{"formula": "Be2CdZnTe4", "sg": "P3m1", "xc": "PBEsol", "minimum optical phonon frequency ω_min at the Γ point (imaginary modes negative) [cm⁻¹]": 28.18, "average high-frequency dielectric constant": 8.129, "long-wavelength refractive index n_∞ averaged over polarisation directions": 2.851}
{"formula": "PdTiGe", "sg": "F-43m, cubic", "case": "ε_biax = -0.75% in the (110) plane", "xc": "LDA", "mean atomic volume [Å³/atom]": 16, "experiment": "unstrained PdTiGe (P-62m): volume 15.52 Å³/atom (293 K, diffraction)"}
{"formula": "tetragonal perovskite potassium niobate", "case": "ε = -4.5% along [001], all other strain components zero", "xc": "optB88-vdW", "E_strained − E_unstrained [meV/atom]": 21.30, "tension-positive uniaxial stress [GPa]": -14.68}
{"formula": "CsK2Na2H5", "sg": "C2/m", "xc": "r²SCAN", "mass density [g/cm³]": 1.988, "avg. NN distance r_NN [Å]": 2.570, "a-axis lattice constant [Å]": 12.82, "b lattice parameter [Å]": 3.713, "lattice constant c [Å]": 10.16, "β (conventional cell) [°]": 115.2}
{"formula": "HfZrPtS6", "sg": "Cm", "xc": "BLYP", "remark": "doubtful: it includes the strain energy of another functional's geometry", "enthalpy of formation [eV atom⁻¹]": -1.2}
{"formula": "AlIn6N7", "sg": "R3m, rhombohedral", "xc": "PBEsol", "remark": "doubtful: two programs disagree under PBEsol", "enthalpy of formation [eV atom⁻¹]": -0.1}
{"formula": "Pd5PtAs", "sg": "P4/mmm, tetragonal", "xc": "SevenNet-0 (machine-learned potential)", "G_VRH [GPa]": 38.64, "polycrystalline Young's modulus (Hill) [GPa]": 107.3, "elastic constant C11 [GPa]": 194.8, "elastic constant C12 [GPa]": 140.1, "elastic constant C13 [GPa]": 144.4, "elastic constant C33 [GPa]": 191.8}
{"formula": "2H-tantalum disulfide", "case": "-1.5% [11-20] uniaxial strain", "xc": "r2SCAN+D3(BJ)", "calculated energy gap [eV]": 0.0}
{"formula": "CaSr2O3", "sg": "P-3m1, trigonal", "xc": "rigid-ion Morse (force field)", "remark": "without LO-TO splitting", "highest-frequency Γ mode without LO–TO splitting [cm⁻¹]": 506}
{"formula": "Gd3MgO", "sg": "R-3m, rhombohedral", "xc": "HSE06", "enthalpy of formation [eV atom⁻¹]": -1.1}
{"formula": "GeAs2Te4", "sg": "R-3m, rhombohedral", "case": "ε_biax = -1.2% in the (0001) plane", "xc": "r2SCAN+rVV10+SOC", "E_strained − E_unstrained [meV/atom]": 2.492, "mean in-plane stress σ_∥ (positive = tensile) [GPa]": -1.218}
{"formula": "VCrSe4", "sg": "P2/m", "xc": "rVV10", "remark": "doubtful: two programs disagree under rVV10", "net magnetization [Bohr magnetons per atom]": 0.3}
{"formula": "AgGa2AsSe2", "sg": "I-4m2", "xc": "LDA", "G_VRH [GPa]": 25.81, "polycrystalline Young's modulus (Hill) [GPa]": 68.79, "elastic constant C11 [GPa]": 108.5, "elastic constant C12 [GPa]": 35.59, "elastic constant C13 [GPa]": 57.53, "elastic constant C33 [GPa]": 99.33}
{"formula": "In2S2Se", "sg": "I41md", "xc": "PET-MAD-S 1.6 (machine-learned potential)", "bulk modulus K [GPa]": 20}
{"formula": "CaBaSe2", "sg": "R-3m, rhombohedral", "xc": "PET-OMAD-S (machine-learned potential)", "remark": "without LO-TO splitting", "highest-frequency Γ mode without LO–TO splitting [cm⁻¹]": 202}
{"formula": "Sr4Au4As3P", "sg": "Imm2", "xc": "HSE06", "calculated min. direct gap [eV]": 0.806}
{"formula": "Ca2BN2H", "sg": "R-3m, rhombohedral", "xc": "PET-MAD-S 1.6 (machine-learned potential)", "enthalpy of formation [eV atom⁻¹]": -1.1}
{"formula": "AuCsO2", "sg": "Cmcm, orthorhombic", "xc": "PBEsol", "mean atomic volume [Å³/atom]": 24}
{"formula": "Zn2SeCl2", "sg": "P-3m1, trigonal", "xc": "HSE06+D3", "minimum optical phonon frequency ω_min at the Γ point (imaginary modes negative) [cm⁻¹]": 59.95}
{"formula": "Zn7S3Te4", "sg": "Imm2", "case": "+1.5% shear strain between [001] and [100]", "xc": "r²SCAN", "calculated energy gap [eV]": 1.1}
{"formula": "In4Pd4BiSb3", "sg": "P-43m", "xc": "PBEsol", "electronic density of states near the Fermi level (within about 0.4 eV) [states/eV per atom]": 0.412}
{"formula": "In3Al2P3As2", "sg": "R3m", "xc": "PET-OMat-S (machine-learned potential)", "remark": "without LO-TO splitting", "highest-frequency Γ mode without LO–TO splitting [cm⁻¹]": 421}
{"formula": "zinc-blende strontium oxide", "xc": "HSEsol", "calculated energy gap [eV]": 3.7, "experiment": "SrO (Fm-3m): band gap 5.7 eV"}
{"formula": "ε-Bi2O3", "sg": "Pccn", "xc": "HSE06", "mean atomic volume [Å³/atom]": 19, "experiment": "volume 17.62 Å³/atom (293 K, diffraction)"}